DFT results

In experiments on Fe (Im-3m), the ordered moment is 2.2 μB (bcc, for Fe, 0 K, neutron diffraction).
Task: estimate the BEEF-vdW result for alpha-Fe.
Answer: spin moment of Fe 2.39 μB

Task: estimate the r²SCANh result for CuFeSe2 (P-42m, #111).
Answer: spin moment of Fe 3.53 μB

When FeTiO3 (R-3) is measured, the ordered moment is 4 μB (ilmenite, for Fe).
Task: estimate the revPBE result for ilmenite FeTiO3 (R-3).
Answer: spin moment of Fe 3.36 μB

Task: estimate the OFR2 result for beta-FeSe (P4/nmm).
Answer: spin moment of Fe 2.56 μB

As measured, Fe3O4 (Fd-3m) has an ordered moment of 3.7 μB (powder, for Fe, 298 K, B (octahedral) site, room temperature uncertain).
Q: What does rVV10 give for magnetite (Fe3O4) (Fd-3m, #227)?
A: The spin moment of Fe is 3.37 μB.

Q: What does optB88-vdW give for Fe2(SeO3)3 (P6_3/m, #176)?
A: The spin moment of Fe is 3.63 μB.

When Fe2O3 (R-3c) is measured, the ordered moment is 5 μB (α, corundum, for Fe, approximate, neutron diffraction).
Task: estimate the optB88-vdW result for alpha-Fe2O3.
Answer: spin moment of Fe 3.27 μB

Task: estimate the revPBE+D3 result for marcasite FeTe2.
Answer: spin moment of Fe 0.00 μB

In experiments on Fe2P (P-62m), the ordered moment is 1.7 μB (single crystal, for Fe, 77 K, polarized neutron diffraction at liquid-nitrogen temperature).
Q: What does B3LYP give for hexagonal Fe2P?
A: The spin moment of Fe is 3.00 μB.

Q: What does r²SCAN0 give for FeGe(OH)6 (P1)?
A: The spin moment of Fe is 3.55 μB.

Experiment gives NaFeO2 (Pna21) an ordered moment of 4.2 μB (β, for Fe, 290 K).
Q: What does revTPSS give for beta-NaFeO2?
A: The spin moment of Fe is 3.33 μB.

As measured, FePd3 (Pm-3m) has an ordered moment of 2.73 μB (AuCu3 type, for Fe, literature value, atomic order possibly incomplete) and an ordered moment of 0.47 μB (for Pd, neutron diffraction).
Task: estimate the HSE06 result for L12 FePd3 (Pm-3m, #221).
Answer: spin moment of Fe 3.84 μB and spin moment of Pd 0.35 μB

Task: estimate the LAK result for Fe2MnGa (Fm-3m).
Answer: spin moment of Fe 3.13 μB and spin moment of Mn 3.71 μB

Q: What does PBEsol give for Fe2Ge3 (P-4c2, #116)?
A: The spin moment of Fe is 0.00 μB.

Experiment gives Cs2NaFeCl6 (Fm-3m) an ordered moment of 3.4 μB (for Fe, 1.5 K, neutron powder diffraction).
Q: What does vdW-DF2 give for double perovskite Cs2NaFeCl6 (Fm-3m)?
A: The spin moment of Fe is 3.84 μB.

Measurements on FeSO4 (orthorhombic, Cmcm) find an ordered moment of 4.1 μB (for Fe, 4.2 K).
Q: What does PBE+D3 give for FeSO4 (Pnma) (remark: D3 may have made this false)?
A: The spin moment of Fe is 3.30 μB.

Measurements on FeNi3 (Pm-3m) find an ordered moment of 2.97 μB (for Fe, neutron diffraction) and an ordered moment of 0.62 μB (Cu3Au type, for Ni, ordered, neutron diffraction).
Task: estimate the LDA result for awaruite (FeNi3).
Answer: spin moment of Fe 2.72 μB and spin moment of Ni 0.64 μB

In experiments on ZnFe2O4 (Fd-3m), the ordered moment is 4 μB (for Fe, 4.2 K).
Task: estimate the LAK result for franklinite (ZnFe2O4).
Answer: spin moment of Fe 4.00 μB and spin moment of O 0.32 μB

When BiFeO3 (R3c) is measured, the ordered moment is 3.8 μB (for Fe, approximate).
Task: estimate the HSE06 result for rhombohedral BiFeO3 (R3c).
Answer: spin moment of Fe 3.93 μB

Measurements on FePt3 (Pm-3m) find an ordered moment of 3.3 μB (for Fe, neutron diffraction).
Task: estimate the BEEF-vdW result for L12 FePt3.
Answer: spin moment of Fe 3.40 μB and spin moment of Pt 0.17 μB

Task: estimate the HSEsol result for orthorhombic YFeO3 (Pnma, #62).
Answer: spin moment of Fe 3.95 μB

Experiment gives FePt (P4/mmm) an ordered moment of 2.8 μB (for Fe, by neutron diffraction, on a bulk sample).
Q: What does HSE06 give for L10 FePt (P4/mmm)?
A: The spin moment of Fe is 3.53 μB and the spin moment of Pt is 0.00 μB.

Experiment gives FeV2O4 (Fd-3m) an ordered moment of 0.85 μB (spinel, for V).
Q: What does revPBE+D3 give for FeV2O4 (Fd-3m) (remark: D3 may have made this false)?
A: The spin moment of Fe is 3.10 μB and the spin moment of V is 1.48 μB.

Q: What does rVV10 give for filled skutterudite CaFe4Sb12?
A: The spin moment of Fe is 0.62 μB.

Task: estimate the PBEsol result for almandine (Fe3Al2Si3O12).
Answer: spin moment of Fe 3.44 μB

Q: What does rVV10 give for FeAl2O4 (Fd-3m)?
A: The spin moment of Fe is 3.15 μB.

Q: What does r2SCAN give for Co2FeGa (Fm-3m, #225)?
A: The spin moment of Fe is 2.96 μB.

As measured, Fe2SiO4 (Pnma) has an ordered moment of 4 μB (fayalite, for Fe, 10 K, M2 site, neutron diffraction).
Task: estimate the MS2 result for fayalite (Fe2SiO4).
Answer: spin moment of Fe 0.00 μB

Task: estimate the r²SCAN0 result for Fe2BP3O12 (P6_3/m, #176).
Answer: spin moment of Fe 4.12 μB

Q: What does optB86b-vdW give for chalcopyrite AgFeSe2?
A: The spin moment of Fe is 3.03 μB.

In experiments on SmFeO3 (Pnma), the ordered moment is 3.692 μB (single crystal, for Fe, single-crystal neutron diffraction at 300 K).
Q: What does r2SCAN give for orthoferrite SmFeO3 (Pnma) (remark: 4f moments left out)?
A: The spin moment of Fe is 3.80 μB.

Task: estimate the HSE06 result for marcasite-type FeSe2 (Pnnm, #58).
Answer: spin moment of Fe 0.00 μB